Calculated properties

When NbVS4 in Pm, monoclinic is calculated with PBE+D3(BJ), the a-axis length is 5.588 Å, the lattice parameter b is 3.232 Å, the c-axis lattice parameter is 6.098 Å, the volumetric mass density is 4.310 g/cm^3, the average distance from each atom to its closest neighbor is 2.382 Å and the cell angle beta (conventional cell) is 107.8 deg. We ran DFT-PBEsol on a sheet of ZnSiS3 and found that its a-axis length is 3.441 Å, its average distance from each atom to its closest neighbor is 2.300 Å, its height difference Δz between the highest and lowest atoms is 5.951 Å and its average bond length from Si to its 6 closest atoms is 2.362 Å. We ran rVV10 on AuSb2GaTe5 in P3m1 and found that its a-axis length is 4.333 Å and its c-axis lattice parameter is 16.76 Å. We ran DFT-PBE on the N_O defect (2-fold site) in Ta2CaPbO6 in I-42m, tetragonal (16.7% N) and found that its a-axis length is 5.620 Å, its c-axis lattice parameter is 8.291 Å, its doped-site bond distance d_avg, averaged over the 2 nearest neighbours is 1.995 Å and its relative variation of the volume per atom is -0.692 %. We ran PBE+D3(BJ) on the Bi_Se defect in VScSe2Te2 in P-6m2, hexagonal (1 in 8) and found that its a-axis length is 3.500 Å, its c-axis lattice parameter is 13.47 Å, its doped-site bond distance d_avg, averaged over the 3 nearest neighbours is 2.860 Å and its relative variation of the volume per atom is 2.909 %. When In substituting for Hg in CdHgZn2Te4 in I-4 (1 in 4) is calculated with DFT-PBEsol, the a-axis length is 6.332 Å, the c-axis lattice parameter is 12.49 Å, the doped-site bond distance d_avg, averaged over the 4 nearest neighbours is 2.905 Å and the relative variation of the volume per atom is 1.088 %. When the B_C defect (next to 4 Nb and 2 Ta) in ordered Ta0.5Nb1.5CN in Pm, monoclinic (12.5% B) is calculated with DFT-PBEsol, the a-axis length is 5.175 Å, the lattice parameter b is 2.985 Å, the c-axis lattice parameter is 5.707 Å, the doped-site bond distance d_avg, averaged over the 6 nearest neighbours is 2.260 Å and the relative variation of the volume per atom is 0.681 %. When the F_O defect in rutile lead dioxide (1 in 16) is calculated with DFT-PBE, the a-axis length is 5.091 Å, the c-axis lattice parameter is 3.472 Å, the doped-site bond distance d_avg, averaged over the 3 nearest neighbours is 2.375 Å and the relative variation of the volume per atom is 1.768 %. We ran PBE+D3(BJ) on the Cl_Se defect (site 3 of 4) in Bi3Sb3Se4Te5 in P1, triclinic (1 in 8) and found that its a-axis length is 4.257 Å, its lattice parameter b is 10.13 Å, its c-axis lattice parameter is 11.20 Å, its doped-site bond distance d_avg, averaged over the 6 nearest neighbours is 3.178 Å and its relative variation of the volume per atom is 0.827 %. We ran DFT-r2SCAN on Nb2TaK3O9 in Amm2, orthorhombic and found that its a-axis length is 3.978 Å, its lattice parameter b is 17.07 Å and its c-axis lattice parameter is 5.707 Å. We ran r2SCAN+D3(BJ) on the Cl_Te defect (site 1 of 6) in ordered W0.75Mo0.25S0.5Te1.5 in Pm, monoclinic (16.7% Cl) and found that its a-axis length is 6.189 Å, its lattice parameter b is 3.361 Å, its c-axis lattice parameter is 13.62 Å, its doped-site bond distance d_avg, averaged over the 3 nearest neighbours is 2.684 Å and its relative variation of the volume per atom is -2.859 %. We ran DFT-PBE on barium zirconate in Cmmm, orthorhombic (under +1.2% of biaxial strain in the (110) plane) and found that its a-axis length is 5.936 Å, its lattice parameter b is 6.056 Å and its c-axis lattice parameter is 4.282 Å. We ran DFT-PBEsol on the Sb_Pb defect (site 1 of 3) in Ti2ZrPb3O9 in P4mm, tetragonal (1 in 6) and found that its a-axis length is 3.963 Å, its c-axis lattice parameter is 12.56 Å, its doped-site bond distance d_avg, averaged over the 4 nearest neighbours is 2.194 Å and its relative variation of the volume per atom is 0.230 %. When As substituting for Te (site 1 of 2) in Zr2SSeTe2 in P3m1 (1 in 8) is calculated with PBE+D3(BJ), the a-axis length is 3.767 Å, the c-axis lattice parameter is 12.84 Å, the doped-site bond distance d_avg, averaged over the 3 nearest neighbours is 2.621 Å and the relative variation of the volume per atom is 0.514 %. When 2H-TaS2 in P63/mmc is calculated with PBE+D3(BJ), the a-axis length is 3.300 Å, the c-axis lattice parameter is 11.74 Å, the volumetric mass density is 7.348 g/cm^3, the average distance from each atom to its closest neighbor is 2.467 Å and the average spacing between neighboring layers is 5.871 Å. When it is measured, a = 3.315 Å (2H) and the density is 6.86 g/cm³ (hexagonal). When YLuSe2F2 in R-3m is calculated with DFT-PBE, the a-axis length is 4.038 Å and the c-axis lattice parameter is 26.74 Å. When ordered Sn0.25Si0.75 in P-4m2, tetragonal is calculated with DFT (LDA), the a-axis length is 3.998 Å, the c-axis lattice parameter is 5.697 Å, the volumetric mass density is 3.702 g/cm^3, the average distance from each atom to its closest neighbor is 2.416 Å and the average bond length from Sn to its 4 closest atoms is 2.538 Å. We ran DFT-PBE on the Se_S defect (6-fold site) in Nb3S4 in P63/m, hexagonal (1 in 16) and found that its a-axis length is 9.688 Å, its c-axis lattice parameter is 3.402 Å, its doped-site bond distance d_avg, averaged over the 6 nearest neighbours is 2.672 Å and its relative variation of the volume per atom is 1.373 %. We ran DFT-r2SCAN on SnSeS in Imma, orthorhombic and found that its a-axis length is 7.472 Å, its lattice parameter b is 7.691 Å and its c-axis lattice parameter is 10.62 Å. We ran DFT-r2SCAN on ordered Cd0.75Hg0.25S0.75Se0.25 in P3m1, trigonal and found that its a-axis length is 4.220 Å and its c-axis lattice parameter is 13.74 Å. We ran DFT-PBEsol on vacancy-ordered double perovskite cesium hexachlorotungstate(IV) and found that its a-axis length is 10.14 Å. As measured, Cs2WCl6 (Fm-3m) has a = 10.326 Å (synchrotron powder X-ray diffraction). When wurtzite BP in P63mc is calculated with DFT (LDA), the a-axis length is 3.158 Å, the c-axis lattice parameter is 5.241 Å, the volumetric mass density is 3.065 g/cm^3, the average distance from each atom to its closest neighbor is 1.939 Å and the average bond length from P to its 4 closest atoms is 1.945 Å. Measurements on BP (cubic, F-43m) find a density of 2.9 g/cm³ (298 K). When Li substituting for Zn in β-brass (CuZn) in Pm-3m (1 in 16) is calculated with DFT-r2SCAN, the a-axis length is 2.921 Å, the doped-site bond distance d_avg, averaged over the 8 nearest neighbours is 2.540 Å and the relative variation of the volume per atom is -0.220 %. When the Cl_Br defect in a sheet of MoAsBr (1 in 12) is calculated with DFT-PBEsol, the a-axis length is 3.234 Å, the height difference Δz between the highest and lowest atoms is 3.575 Å, the doped-site bond distance d_avg, averaged over the 3 nearest neighbours is 2.413 Å and the per-atom area change ΔA/A_0 is -0.499 %. We ran DFT-PBEsol on WTaC in P3m1, trigonal and found that its a-axis length is 3.073 Å, its c-axis lattice parameter is 4.739 Å, its volumetric mass density is 16.14 g/cm^3, its average distance from each atom to its closest neighbor is 2.133 Å and its shortest nearest-neighbor distance is 2.118 Å. When the S_Se defect in 1T-tin diselenide (1 in 18) is calculated with r2SCAN+D3(BJ), the a-axis length is 3.820 Å, the c-axis lattice parameter is 6.189 Å, the doped-site bond distance d_avg, averaged over the 3 nearest neighbours is 2.602 Å and the relative variation of the volume per atom is -0.620 %. We ran PBE+D3(BJ) on ordered AlSe0.5S0.5 in R3m, rhombohedral and found that its a-axis length is 3.637 Å and its c-axis lattice parameter is 47.96 Å. We ran DFT-PBEsol on wurtzite tin carbide in P63mc, hexagonal and found that its a-axis length is 3.549 Å and its c-axis lattice parameter is 5.810 Å. When Cd substituting for In (site 1 of 2) in InGaP2 in R3m (1 in 8) is calculated with DFT-PBEsol, the a-axis length is 3.980 Å, the c-axis lattice parameter is 39.55 Å, the doped-site bond distance d_avg, averaged over the 4 nearest neighbours is 2.489 Å and the relative variation of the volume per atom is -0.400 %. When indium sulfide in R-3, rhombohedral is calculated with DFT (LDA), the a-axis length is 6.470 Å, the c-axis lattice parameter is 18.35 Å, the volumetric mass density is 4.881 g/cm^3, the average distance from each atom to its closest neighbor is 2.559 Å and the shortest nearest-neighbor distance is 2.550 Å. In experiments on In2S3 (β, I41/amd), the density is 4.63 g/cm³ (300 K). When the Cl_Te defect in cinnabar-type mercury telluride (under +2.25% of biaxial strain in the (0001) plane, 1 in 12) is calculated with DFT-PBEsol, the a-axis length is 4.613 Å, the c-axis lattice parameter is 10.04 Å, the doped-site bond distance d_avg, averaged over the 2 nearest neighbours is 2.664 Å and the relative variation of the volume per atom is 0.602 %. We ran DFT-PBEsol on the Bi_Hf defect in ordered SrHf0.5Ti0.5O3 in I4/m, tetragonal (1 in 4) and found that its a-axis length is 5.622 Å, its c-axis lattice parameter is 8.122 Å, its doped-site bond distance d_avg, averaged over the 6 nearest neighbours is 2.172 Å and its relative variation of the volume per atom is 1.741 %.